Simulation summary

According to PBE0-D3(BJ)/SMD//B3LYP-D4, the aqueous cleavage of the Si-O bond of SiF2-O in the ring SiF2O(SiH2O)3 (a cluster model of SiO2) by HF (3 further explicit waters, etchant at 1 mol/L, an alternative to the lowest path found, associative path) (remark: this method missed its lab check) has a Gibbs free energy of activation ΔG‡ at 25 °C for the greatest climb from the reactants or any previously reached minimum of 49.0 kJ mol⁻¹.
According to r²SCAN+rVV10, substitutional yttrium at the Hf site in the 180° polarization domain wall lying on (100) in Pca2_1 HfO$_2$ (with the tetragonal pattern kept and the polar layers in register, charge -1, defect at (0, 0, 0) of the non-polar parent's cell, one defect per 51 Å² of wall) (remark: not checked against measurements; uncorrected for its images' field, which can attract the wall) has an absolute domain-to-domain energy difference of the defect of 0.005 eV.
According to LAK on r²SCAN geometries, a Ga atom (bonded to 5 O; 2.79 Å from the defect) at interstitial H (charge -1; as H on metal; nearest metals In at 1.9 Å, In at 1.9 Å, Ga at 2.8 Å, Ga at 2.8 Å and Zn at 3.2 Å) in am-InGaZnO$_4$ (remark: such values missed their lab check; a learned potential made the glass; usually not the lowest form at this charge; includes a lasting rearrangement of the glass) has a ⁷¹Ga QCC (C_Q) of 11.5 MHz.
According to GGA-PBEsol, Pca2₁ HfO$_2$ with 6.25% Al on cation sites, compensated by vacancies on 1.56% of O sites (stress-free, one quasi-random Hf30Al2O63 cell, single domain, axis 1 the long one and 3 along the polarization as counted from fluorite) (remark: not checked against measurements) has a piezoelectric charge coefficient (d33) of -2.3 pm/V, a piezoelectric charge coefficient (d31) of -5.8 pm/V, a piezoelectric charge coefficient (d32) of -1.9 pm/V, a piezoelectric charge coefficient (d15) of -8.3 pm/V, a piezoelectric charge coefficient (d24) of 12.7 pm/V and a d33,f (clamped film, along c) of -4.29 pm/V.
According to DD-RSH-CAM, Pd on Si's site in α-Si3N4 (P31c) (on the 6c site with 4 N neighbours at a mean 1.74 Å) has a ZPL position for electron capture by a center of charge -1 of 3.65 eV, a reorganization energy for electron capture by the q = -1 defect of 0.82 eV, an average phonon energy for electron capture in charge state -1 of 95 meV, a classical energy barrier to non-radiative electron capture by the defect in charge state -1 of 2.42 eV, a vertical emission energy for radiative electron capture by the -1 state of 2.83 eV and a 300 K emission peak width (FWHM) for capture of a CBM electron by the -1 charge state of 0.68 eV.
At the transition-state theory on r²SCAN+rVV10 level, the reaction C3H9OSi* + H* → C3H10OSi at a full inhibitor layer of (dimethylamino)trimethylsilane (bound by SiMe3(NMe2) + H* → SiC3H9* + C2H7N; 2.7 per nm²) on amorphous Al$_2$O$_3$ with 7.2 OH/nm² (1.11 nm² cell) (remark: this method missed its lab check on layers' densities and losses; one patch of a glass that a learned potential made; the slab has a lower form) shows an Arrhenius activation energy of the forward reaction at 250 °C of 0.48 eV, a log10 of the forward Arrhenius prefactor in s⁻¹ at 250 °C of 12.9, a log10[k₊ (s⁻¹)] for the forward reaction at 250 °C of 8.3, a log10 of the rate constant of the reverse reaction in s⁻¹ at 250 °C of 12.8, an E$_A$ (Arrhenius) for volatile product desorption at 250 °C of 1.06 eV and a log10 of the prefactor of desorption of the gaseous product in s⁻¹ at 250 °C of 19.1.
At the ωB97X-D3(BJ) level, gaseous SnBr3I⁺ (doublet, cation of: tribromoiodotin) shows a shortest Sn–Br bond length (central atom to ligand) of 2.377 Å, a longest Sn(center)–Br(ligand) distance of 2.473 Å, a distance between Sn and I of 2.695 Å, a minimum Br-Sn-Br angle of 114 deg, a widest Br–Sn–Br angle of 119 deg and a θ$_{min}$(Br–Sn–I) of 74 deg.
According to transition-state theory on rev-vdW-DF2//r²SCAN+rVV10, HfI4 adsorbed on a full inhibitor layer of acetic acid (bound by AcOH → C2H3O2* + ½ H2; 6.7 per nm²) on bare Cu(111) (1.48 nm² cell, gas at 10 Pa) (remark: not checked against measurements; with estimated vibrations) has a log10 of the equilibrium fractional coverage by the intact molecule at 250 °C, ignoring reactions of -11.3.
At the r²SCAN+rVV10 level, an unsupported (011) nanosheet comprising 8 cationic layers of orthorhombic Pca21-Hf$_{0.5}$Zr$_{0.5}$O$_2$ (polar axis c, Hf and Zr in alternate planes, with 4 H2O taken up on each face and 1 × (H⁺ taken off on the positive face and H⁺ added on the negative face) per 37 Å² cell) (remark: not checked against measurements) shows an interlayer relaxation between cation layers 7 and 8 relative to the bulk (numbered from the positive polar surface) of -3.9 %.
At the r²SCAN level, an O atom (neighbours Zn at 1.98 Å (which has 4 O), In at 2.11 Å (6 O), In at 2.13 Å (4 O), Zn at 2.26 Å (5 O); 2.56 Å from the defect) at an O vacancy (charge +1; the missing O was bonded to 4 In; nearest metals In at 1.9 Å, In at 2.0 Å, In at 2.5 Å, Zn at 2.9 Å and In at 3.0 Å) in a-InZnO (In:Zn = 1:2) (remark: not checked against measurements; a learned potential made the glass; it may ionize in a larger cell; this form is never the stable one in HSE06) shows an isotropic hyperfine interaction constant of the ¹⁷O nucleus of -66.7 MHz, a principal ¹⁷O HFCC (smallest in magnitude) of -55.8 MHz, an intermediate-magnitude principal value of the ¹⁷O hyperfine tensor of -56.0 MHz and an oxygen-17 principal hyperfine parameter A of largest magnitude of -88.3 MHz.
At the ωB97M-V//ωB97X-D3(BJ) level, the gas-phase dissociative ionization e⁻ + InMe2(OMe) → InMe(OMe)⁺ + CH3 + 2 e⁻ (remark: not checked against measurements) shows a 0 K thermochemical limit for the reaction of 9.24 eV.
At the r²SCAN level, an In atom (bonded to 6 O; 2.81 Å from the defect) at interstitial H (charge +1; as a hydroxyl; nearest metals Ga at 2.6 Å, In at 2.6 Å, Ga at 2.7 Å, In at 2.8 Å and In at 3.0 Å) in a-InGaZnO (In:Ga:Zn = 2:3:1) (remark: not checked against measurements; a learned potential made the glass; without the cell's charged background, about 0.2 eV higher per unit of positive charge; with the core hole its sign may differ) shows an initial-state ΔBE(In 1s) vs. the In mean in the defect-free film of 0.30 eV and an initial-state indium 1s core-electron binding energy minus that of the same atom without the defect of 0.34 eV.
At the GGA-PBEsol level, CrB-type CaSi shows a unit cell dimension a of 4.4747 Å, a unit-cell edge length b of 10.6513 Å and a lattice parameter c of 3.8618 Å. Experimentally, it has a = 4.59, b = 10.795, c = 3.91 Å (diffraction, on the paper's own axes).
According to r²SCAN ΔSCF on r²SCAN+rVV10 geometries, a Cl atom (bonded to In; one of 2 alike) of intact adsorbed InCl3 on amorphous SiO$_2$ with 4.1 OH groups/nm² (coverage 0.69 per nm²) (remark: its lab check passed, but had no case like this; one small patch, and a learned potential made the glass; the surface is metastable, as it has a lower form) has a binding energy E$_b$ of the chlorine 2p3/2 level with respect to the vacuum level of the surface without adsorbates (calibrated to one measured line) of 204.67 eV.
At the r²SCAN level, an extra Na atom in amorphous Zr2Al2O7 (charge +1, mean over cells) (remark: not checked against measurements; a learned potential made the glass) shows a diffusion barrier for 10 Å of travel starting at the global-minimum site of 2.31 eV.
According to scalar-relativistic ωB97M-V, an isolated pair of neutral Nb atoms (lowest electronic state found, relative to the separate atoms) (remark: not checked against measurements) has an interaction energy at a separation of 1.3 Å of 36.61 eV, an interaction energy at a separation of 1.4 Å of 19.54 eV, an interaction energy at a separation of 1.5 Å of 9.108 eV, an interaction energy at a separation of 1.6 Å of 3.004 eV, an interaction energy at a separation of 1.8 Å of -2.015 eV and an interaction energy at a separation of 2 Å of -3.075 eV.
At the HSE06 on r²SCAN+rVV10 geometries level, monoclinic P21/c Hf$_{0.5}$Zr$_{0.5}$O$_2$ with 6.25% Y substitution on the cation sublattice and, on the O sublattice, 1.56% charge-compensating plus 3.12% uncompensated vacancies (stress-free, one quasi-random Hf15Zr15Y2O61 cell) (remark: not checked against measurements; a structure wasn't relaxed in its final electronic state; an electronic state is unsure) shows an energy relative to the polar orthorhombic Pca2_1 phase of -45.7 meV per formula unit.
According to transition-state theory on rev-vdW-DF2//r²SCAN+rVV10, the reaction Ru(EtCp)2 → C14H17Ru* + H* (by C-H scission; Ru(EtCp)2 = bis(ethylcyclopentadienyl)ruthenium) at a full inhibitor layer of methanethiol (bound by MeSH → CH3S* + ½ H2; 6.3 per nm²) on clean (0001) surface of ruthenium (1.57 nm² cell, gas at 10 Pa) (remark: not checked against measurements; a spectator ligand has slipped on or left its metal; assumes that the H is carried off; the inhibitors move aside, over an unknown barrier; with estimated vibrations) has a log10 of the site-normalized net reaction rate in s⁻¹ at 150 °C, with competing channels neglected of -35.4, a log10 of the site-normalized net reaction rate in s⁻¹ at 250 °C, with competing channels neglected of -28.9 and a log10 of the site-normalized net reaction rate in s⁻¹ at 350 °C, with competing channels neglected of -24.5.
At the rev-vdW-DF2 with spin-orbit coupling level, 5L WSe$_2$ (AbA/BaB/AbA/BaB/AbA stacking) (sites lettered from the bottom, anions in capitals) (remark: not checked against measurements) shows a VBM at Γ relative to the vacuum level above of -5.039 eV, a share of the VBM partial charge density in layer 1 from the bottom of 5 %, a share of the VBM partial charge density in layer 2 from the bottom of 26 %, a share of the VBM partial charge density in layer 3 from the bottom of 38 %, a share of the VBM partial charge density in layer 4 from the bottom of 26 % and a share of the VBM partial charge density in layer 5 from the bottom of 5 %.
At the harmonic transition-state theory on r²SCAN+rVV10//rev-vdW-DF2 level, the dissociation of adsorbed Al(CH$_3$)I$_2$ into adsorbed Al(CH$_3$)I and I on Mo(110) (remark: the same calculation in rev-vdW-DF2 missed its lab check on barriers; a bond is so stretched that an adsorbate may be little more than its pieces; a pose with a barely broken bond is lower; the path may not begin at the reactant's pose) shows a 200 °C forward rate constant, log10(k/s⁻¹) of -24.8, a 300 °C forward rate constant, log10(k/s⁻¹) of -18.2 and a 400 °C forward rate constant, log10(k/s⁻¹) of -13.6.
At the ωB97M-V/SMD//B3LYP-D4 level, the second intermediate in the aqueous cleavage of the Al-O bond of [Al(OH)3-OSi(OH)3]⁻ (a cluster model of a silicate of Al) by HF (3 further explicit waters, etchant at 1 mol/L, a path on which the metal first binds the new group; at this point: with the bond whole and a new group other than water on the metal) shows a bond order (Wiberg) of the Al–O linkage to the departing fragment of 0.25, a central Al atomic charge (IAO) of 1.50 e, a net atomic charge of the leaving O from IAO population analysis of -0.87 e and an Al-F WBO (newly formed bond) of 0.48.
At the rev-vdW-DF2 level, Al(N(CH3)2)3Cl adsorbed on Al-terminated θ-CuAl2(001) shows a shortest Al_ads–Al_surf distance of 3.04 Å, a nearest surface Al distance from adsorbate N of 2.06 Å, a longest Al-N bond length in the adsorbate of 1.96 Å, an internal C-N bond length of the adsorbate of 1.49 Å and an internal Al-Cl bond length of the adsorbate of 2.17 Å.
According to harmonic transition-state theory on optB88-vdW//rev-vdW-DF2, the reaction CHNH* → CNH* + H* on Rh(111) (remark: the same calculation in rev-vdW-DF2 missed its lab check on barriers) has a 200 °C forward rate constant, log10(k/s⁻¹) of 6.1, a 300 °C forward rate constant, log10(k/s⁻¹) of 7.4, a 400 °C forward rate constant, log10(k/s⁻¹) of 8.3 and a log10(k$_{rev}$/s⁻¹) at 300 °C, per site at unit coverages of 4.7.
According to ωB97M-V//ωB97X-D3(BJ), the gas-phase dissociative ionization e⁻ + ZnMe(iBu) → ZnMe⁺ + iBu + 2 e⁻ (remark: not checked against measurements) has a 0 K thermochemical limit for the reaction of 10.25 eV.